PBE+D3 gives ZnB12O24H10 (space group P2_1/c) an energy of formation of -1.96 eV/atom.

PBEsol predicts that B1 FeO (remark: in its own antiferromagnetic order) has a net moment of 0.00 μB/atom.

BLYP gives fcc Ni an elastic constant C33 of 237 GPa, an elastic constant C44 of 98.3 GPa and an elastic constant C66 of 98.3 GPa. As measured, Ni (Fm-3m) has a C44 of 123.5 GPa (fcc, single crystal, 300 K).

an optimally tuned hybrid gives orthorhombic CsTmCdTe$_{3}$ (space group No. 63) (on the r2SCAN+rVV10 structure) (remark: 4f levels left out) a theoretical least direct gap of 2.84 eV. Measurements on it find a band gap of 2.01 eV (orthorhombic).

rVV10 gives NaCl-type LiI an isotropic shear modulus of 13.6 GPa, an isotropic Young's modulus of 34.0 GPa, an isotropic Poisson's ratio of 0.250, an elastic constant C11 of 38.3 GPa, an elastic constant C12 of 14.9 GPa and an elastic constant C13 of 14.9 GPa. Measurements on it find a shear modulus of 10.89 GPa (NaCl structure, polycrystal, 298 K, Voigt-Reuss-Hill average of single-crystal constants, from single-crystal elastic constants), a Young's modulus of 27.45 GPa (NaCl structure, polycrystal, 298 K, Voigt-Reuss-Hill average of single-crystal constants, from single-crystal elastic constants), a Poisson's ratio of 0.264 (single crystal, 300 K), a C11 of 28.5 GPa (300 K) and a C12 of 14.21 GPa (NaCl type, single crystal, 295 K).

HSE06+D3 gives cubic K$_{2}$Cd(CN)$_{4}$ (space group No. 227) an elastic constant C33 of 22.2 GPa, an elastic constant C44 of 2.1 GPa and an elastic constant C66 of 2.1 GPa.

HSE06+D3 predicts that hexagonal Zn$_{2}$Mo$_{3}$O$_{8}$ (space group No. 186) has a lattice constant a of 5.709 Å and a lattice constant c of 9.855 Å. As measured, it has a = 5.773, c = 9.912 Å (18 K, diffraction).

QSGW with the vertex gives 2H-MoSe$_{2}$ (on the r2SCAN+rVV10 structure) a theoretical least direct gap of 1.70 eV. Experimentally, it has a smallest direct gap of 1.47 eV (single crystal, optical absorption).

r2SCAN0 predicts that cubic CdO (space group No. 225) has a TO phonon at Γ of 272 cm⁻¹. In experiments on CdO (Fm-3m), the zone-centre TO phonon is 32.5 meV.

HSEsol gives portlandite (Ca(OH)$_{2}$) (remark: the highest polar mode's) a TO phonon at Γ of 3843 cm⁻¹.

B3LYP gives orthorhombic HgCdSBr (space group No. 65) a volume of 31.2 Å³/atom.

AM05 gives orthorhombic CsTmZnTe$_{3}$ (space group No. 63) a volume of 35.5 Å³/atom. In experiments on it, the volume is 34.86 Å³/atom (153 K, diffraction).

r2SCAN+D3 gives Ca3ZrSi2O9 (space group P21/c) (remark: of the electrons alone, at long wavelengths) a refractive index of 1.77 and a birefringence of 0.0264. Experimentally, it has a refractive index of 1.652 (baghdadite, single crystal, at 589 nm, least principal value, natural, about 11% Ti on Zr site).

r2SCAN0 gives beta-SrCN$_{2}$ (on the r2SCAN structure) a theoretical least direct gap of 6.22 eV.

G₀W₀@r2SCAN, plus r2SCAN's shift by spin-orbit coupling predicts that hexagonal In$_{2}$BP$_{3}$O$_{12}$ (space group No. 176) (on the r2SCAN structure) has a theoretical least direct gap of 7.50 eV.

rev-vdW-DF2 gives K3YF6 (space group P21/c) a volume of 18.6 Å³/atom.